Simulation summary

| Formula | Symmetry | Case | measured | Functional | Remark | Atomic volume [A^3/atom] |
|---|---|---|---|---|---|---|
| ZrNbW | No. 74 | - | - | DFT (PBEsol) | - | 18.8 |
| SrSnSSe | No. 25 | - | - | DFT (LDA) | - | 26.4 |
| Ga5AlP4Sb2 | Pmm2 | -0.75% biaxial strain in the (001) plane | - | DFT (PBEsol) | - | 22.5 |
| Ta2ZnC | No. 166 | - | - | DFT (LDA) | - | 13.6 |
| Ga3AlN3As | No. 8 | - | - | DFT (PBEsol) | - | 13.5 |
| BaSr2Mg | No. 225 | - | - | rev-vdW-DF2 | - | 44.8 |
| Mg2Hg4Se3S3 | No. 1 | - | - | hybrid DFT (HSE06) | - | 26.5 |
| Sn2TiSe6 | No. 148 | - | - | rVV10 | doubtful: it relaxed to a cell whose proportions differ from the given one's by over 8% | 25.6 |
| NiSn | No. 63 | - | NiSn (P63/mmc): volume 18.18 Å³/atom (diffraction) | SevenNet-l3i5 (machine-learned potential) | - | 16.6 |
| CsKIn2O2 | Cm | - | - | hybrid DFT (HSE06) | - | 26.2 |
| KAg2PSe4 | No. 121 | - | - | hybrid DFT (HSE06) | - | 26.6 |
| Sr2Au2InAg | No. 1 | - | - | PET-OMAD-S (machine-learned potential) | - | 25.0 |
| Ga2Al3As5 | No. 8 | at p = 2 GPa | - | mBEEF | - | 22.3 |
| zinc cyanamide | No. 166 | - | ZnCN2 (I-42d): volume 13.16 Å³/atom (293 K, diffraction) | DFT (r2SCAN) | - | 10.6 |
| beta-diniobium carbide | No. 162 | - | - | MS-PBEl | - | 14.0 |
| TiNbC | No. 166 | - | - | SevenNet-0 (machine-learned potential) | - | 13.9 |